Simulation summary

PBEsol run on SnS2 [Fd-3m] (remark: doubtful) finished: ε(0) = 14 [experimental value: SnS2 (P-3m1): static permittivity 17.8 (in the basal plane, infrared reflectivity)]
LDA run on CdPbTe2 [P3m1] finished: average electron effective mass = 0.29 m₀
MS2 run on HfMo₂ReS₈ [P3m1] finished: magnetic moment per atom = 0.0 μB/atom
SevenNet-l3i5 (machine-learned potential) run on ZrGeSiO₆ [P2] finished: V/N = 19 Å³/atom
PBE+D3(BJ) run on ordered VSe₀.₅Te₁.₅ [P3m1], on the lattice of Mo2SeTe3 finished: density of states within about 0.2 eV of the Fermi energy = 0.494 states/eV per atom, spin polarisation of the electronic states near the Fermi level = -27.83 %, maximum spin magnetic moment on a single atom = 0.842 μ_B
r2SCAN run on Ga₅InN₆ [P3m1], +1% biaxial strain in the (0001) plane, other dimensions held finished: mean NN distance = 1.966 Å, shortest bond length from N to its first coordination sphere = 1.932 Å, maximum distance from N to its first-shell neighbors = 2.189 Å
PBE run on δ-niobium nitride, at 1.5 GPa finished: density of states within about 0.2 eV of the Fermi energy = 0.521 states/eV per atom
SevenNet-0 (machine-learned potential) run on MnFe₂Ni₉ [P3̄m1] finished: ΔHf = 0.0 eV atom⁻¹
PBE run on Cd₆HgTe₇ [R3m] finished: cell parameter a = 4.693 Å, unit-cell parameter c = 80.38 Å, density ρ = 5.746 g cm⁻³, mean NN distance = 2.871 Å, shortest bond length from Te to its first coordination sphere = 2.870 Å, maximum distance from Te to its first-shell neighbors = 2.884 Å
SevenNet-l3i5 (machine-learned potential) run on BaSrTbTaO6 [F-43m] (remark: without LO-TO splitting) finished: highest-frequency Γ mode without LO–TO splitting = 817 1/cm
PBE run on MgSnN2 [P3m1] finished: calculated energy band gap = 0.0 eV [experimental value: MgSnN2 (alloy, Fm-3m): band gap 2.3 eV]
PET-MAD-S 1.6 (machine-learned potential) run on Ca₂Y₂CP₂ [P6̄m2] finished: incompressibility = 63 GPa
PBEsol run on CoV₂RuO₆ [R3], +2% biaxial strain in the (0001) plane, other dimensions held finished: density of states within about 0.2 eV of the Fermi energy = 0.540 states/eV per atom, spin polarisation of the electronic states near the Fermi level = 99.73 %, maximum spin magnetic moment on a single atom = 1.022 μ_B
EAM (force field) run on Pd3Fe [Pm-3m], on the lattice of Ni3Fe finished: incompressibility = 501 GPa [experimental value: Pd3Fe (atomically ordered cubic (Cu3Au type), Pm-3m): bulk modulus 183 GPa (high-pressure powder neutron diffraction)]
PBEsol run on Al₂CS [R3m] finished: harmonic mean of the directional hole effective masses = 0.479 m₀
PBE run on Ba₂ScBiO₆ [P4/mmm] finished: density ρ = 6.753 g cm⁻³, mean NN distance = 2.265 Å, cell parameter a = 4.254 Å, unit-cell parameter c = 8.487 Å, average of the 6 shortest interatomic distances from the Bi site = 2.114 Å